First-principles data

Calculations on the Zr-Ti compound ZrTi [Pm-3m] (pressurized to 5 GPa) with EAM (force field) yield a mean atomic volume of 19.3 Å³ per atom.
With DFT (PBEsol), we obtain for the gallium aluminum selenide GaAlSe3 [Pmn2_1] a lowest Γ-point phonon frequency excluding acoustic modes (imaginary reported as negative) of -52.95 1/cm.
With DFT (PBEsol), we obtain for O6Si2Ti [C222] (remark: doubtful) an effective mass of electrons of 3.16 m_0.
Measurements on TiFeO3 (R-3) find a volume of 10.53 Å³/atom (diffraction). Calculations on ilmenite TiFeO3 [R-3] with DFT (PBE) yield a mean atomic volume of 10.5 Å³ per atom.
Calculations on ZnCr2O4 [I41/amd] with DFT (PBE) yield a harmonic mean of the directional hole effective masses of 2.453 m_0 and a largest single-site spin moment (m_max) of 2.743 Bohr magnetons.
Calculations on the tin silicide SnSi3 [P-4m2] (uniaxial strain ∥ [110]: +0.75%) with DFT (PBE) yield a ΔE vs. the undeformed cell of 0.374 meV atom⁻¹ and a uniaxial stress (+ tensile, − compressive) of 0.683 GPa.
Calculations on the titanium platinum palladium silicide Ti2PtPdSi4 [Pm] with r2SCAN meta-GGA yield a minimum first-shell coordination distance d_min of Ti of 2.430 Å and a longest Ti bond length in the first coordination shell of 2.869 Å.
With DFT (PBE), we obtain for the Li-Pd-Cd-In compound Li4PdCdIn2 [R3m] a mean atomic volume of 17.9 Å³ per atom.
Calculations on rock-salt scandium monosulfide [Fm-3m] (biaxial ε∥ = +1.5%, (111) plane) with DFT (PBE) yield a density of electronic states g(E) within roughly 0.2 eV on either side of the Fermi level of 0.549 states/eV per atom, a Fermi-surface average of vF of 6.950 10⁵ m/s, a ΔE vs. the undeformed cell of 3.099 meV atom⁻¹ and an average in-plane stress (σxx + σyy)/2 (tensile > 0) of 2.010 GPa.
With RPBE, we obtain for Si3Ge5 [P-43m] a theoretical Eg^dir of 0.619 eV.
Calculations on a two-dimensional structure of AgClO4Pb4 (biaxial strain ε∥ = -0.5%) with DFT (PBE) yield a conduction band minimum below the vacuum level of 2.81 eV.
With DFT (PBE), we obtain for the niobium molybdenum nitride NbMoN2 [P6_3/mmc] a mean atomic volume of 10.5 Å³ per atom.
Calculations on Br5Cl3Zr2 [P1] (biaxial ε∥ = -1.2%, (010) plane) with DFT-LDA yield a theoretical bandgap of 2.55 eV.
Calculations on a sheet of Bi5SbTe9 with HSE06@PBE yield a theoretical bandgap of 1.30 eV.
With DFT (PBEsol), we obtain for a two-dimensional structure of niobium ditelluride (lattice fixed to that of VTe2) a WF of 4.69 eV.
With DFT (PBE), we obtain for ilmenite-type zinc metasilicate a harmonic mean of the directional hole effective masses of 2.241 m_0.